Simulation summary

| Compound | Space group | Case | Method | Remark | Result | observed |
|---|---|---|---|---|---|---|
| manganese monotelluride (MnTe) | Cmc21, #36 | neutral interstitial nitrogen (N_{i}), 32-atom cell, Mn-rich | PBEsol | - | defect formation energy 0.01 eV | - |
| Cs2NiO2 | I4/mmm, #139 | (110) surface, 9.2 Å film | PBEsol | doubtful | computed band gap 0.94 eV | - |
| MgNiO2 | R-3m, #166 | neutral oxygen self-interstitial (O_{i}), 28-atom cell, from the pure elements | r2SCAN | - | defect formation energy 2.45 eV | - |
| NaLiSe | F-43m, #216 | - | SevenNet-l3i5 (machine-learned potential) | - | lowest optical phonon at the zone centre (negative if imaginary) 180.7 cm⁻¹ | - |
| HgZnS2 | P3m1 | (11-20) surface, 5.9 Å film | PBEsol | - | computed band gap 1.83 eV | - |
| IrRuSe4 | P21/c, #14 | - | PBEsol | - | density 9.589 g/cm³; mean distance to the nearest neighbour 2.452 Å; lattice constant a 5.951 Å; lattice constant b 5.955 Å; lattice constant c 5.954 Å; β of the conventional cell 90.01 ° | - |
| InAl2N3 | - | film, in (11-20) orientation,, about 10 Å thick (on the ordered crystal's own axes) | PBE | - | lattice constant a 5.637 Å; lattice constant b 8.083 Å; mean distance to the nearest neighbour 1.905 Å; height between the outermost atoms 8.819 Å | - |
| Ir4Pd | C2/m, #12 | (100) surface, 4.0 Å film | LDA | - | computed band gap 0.00 eV | - |
| titanium (Ti) | Fm-3m, #225 | neutral interstitial nitrogen (N_{i}), 27-atom cell | PBEsol | - | largest shift of a host atom 0.046 Å | - |
| YCBr | C2/m, #12 | two-dimensional (2D) nanosheet, 2 layers | vdW-DF-cx | - | work function 4.66 eV | - |
| Hf2ZrS3Se3 | P3m1, #156 | arsenic-on-sulfur substitution (As_{S}) (site 3 of 3), 1 in 12 | PBE+D3(BJ) | doubtful | net spin moment of the cell 0.283 μB; largest spin moment on one atom 0.040 μB | - |
| gold dioxide (AuO2) | - | film, in (001) orientation,, about 7 Å thick | revPBE | - | work function 6.18 eV | - |
| α-tin(II) oxide | P4/nmm, #129 | two-dimensional (2D) nanosheet, 2 layers | PBE+D3 | - | computed band gap 1.20 eV | SnO (P4/nmm): optical gap = 4.2 eV (nanostructure, 1 layer, electron energy-loss onset) |
| zirconium boride (ZrB2) | - | film, in (11-20) orientation,, about 8 Å thick, with Ti for the outermost Zr | PBEsol | - | computed band gap 0.00 eV | - |
| potassium metasilicate (K2SiO3) | Cmcm, #63 | - | r2SCAN | - | volume 14.0 Å³ per atom | K2SiO3 (P21/c): volume = 16.80 Å³/atom (diffraction) |
| HfZrSi2 | Pmn21 | (100) surface, 5.6 Å film | PBEsol | doubtful | density of states within about 0.2 eV of the Fermi level 0.384 states/eV per atom | - |
| wurtzite zinc telluride | - | (10-10) surface, 11.3 Å film | PBE | - | surface energy 0.21 J/m² | ZnTe (F-43m): surface energy = 0.56 J/m² ((110) face, fracture energy, fracture experiments) |
| scandium orthotantalate (ScTaO4) | C2/c, #15 | titanium-on-scandium substitution (Ti_{Sc}), 1 in 4 | PBE0 | doubtful | computed widest gap near the Fermi level 3.492 eV | - |
| orthorhombic tridymite (SiO2) | C2221 | (110) surface, 13.2 Å film | MACE-MPA-0 (machine-learned potential) | - | surface energy 1.69 J/m² | SiO2 (amorphous): mean surface energy = 0.259 J/m² (296 K, heat of solution) |
| α-NaAlO2 | R-3m | Cd substituting for Al, under +1.2% of biaxial strain in the (0001) plane (on the ordered crystal's own axes), 1 in 7 | PBE | - | lattice constant a 2.935 Å; lattice constant c 16.29 Å; mean distance from the doped site to its 6 nearest neighbours 2.189 Å; change in volume per atom 1.327 % | - |
| BeZn3S3Se | P3m1, #156 | (11-20) surface, 3.7 Å film | HSE03 | - | computed smallest direct gap 4.283 eV | - |
| β-Si3N4 | P63/m | (0001) surface, 5.8 Å film | r2SCAN | - | computed smallest direct gap 2.778 eV | bulk Si3N4 (cubic spinel, Fd-3m): band gap = 4.8 eV (powder, soft X-ray absorption and emission spectroscopy) |
| Fe2CoNi3 | C2, #5 | - | MEAM (force field) | - | lowest optical phonon at the zone centre (negative if imaginary) 149.1 cm⁻¹ | - |
| SnSb2Te4 | - | two-dimensional (2D) nanosheet | PBE | - | computed widest gap near the Fermi level 0.639 eV; computed gap between filled and empty levels 0.639 eV | - |
| SnGe2CSi8 | P1, #1 | - | PET-OMAD-S (machine-learned potential) | - | longitudinal speed of sound in a polycrystal 6.527 km/s; transverse speed of sound in a polycrystal 3.689 km/s; elastic Debye temperature 455.6 K | - |
| bcc strontium | - | (311) surface, 5.1 Å film | PBEsol | doubtful | density of states within about 0.2 eV of the Fermi level 1.095 states/eV per atom | - |
| diruthenium phosphide (Ru2P) | Fm-3m, #225 | (111) surface, 9.5 Å film | PBEsol | - | computed band gap 0.00 eV | - |
| InAl2BP4 | P3m1, #156 | (11-20) surface, 5.6 Å film | PBE0@PBE | - | computed smallest direct gap 1.891 eV | - |
| Li3Bi | P63/mmc | (10-10) surface, 8.3 Å film | PBE | - | surface energy 0.86 J/m² | - |
| Sr8H8Br7Cl | C2/m | middle pair | PBE | - | interaction energy of the pair (negative for attraction) -0.005 eV | - |
| Al3BP4 | - | sheet | PBEsol | - | computed band gap 1.42 eV | - |
| cadmium monoxide (CdO) | - | film, in (001) orientation,, about 7 Å thick, with Mn for the outermost Cd | PBE | - | work function 3.46 eV | - |